Calculated properties

DFT-HSE06 gives ZrNbAlC (zirconium niobium aluminum carbide) (P6_3mc, hexagonal) an enthalpy of formation of -0.74 eV/atom.
In the lab, PbHfO3 (perovskite, Pbam) at ambient pressure shows a band gap of 3.4 eV (optical measurement). DFT-PBEsol predicts that lead hafnium oxide (R3m, rhombohedral) (at 5 GPa) has a computed bandgap of 2.87 eV.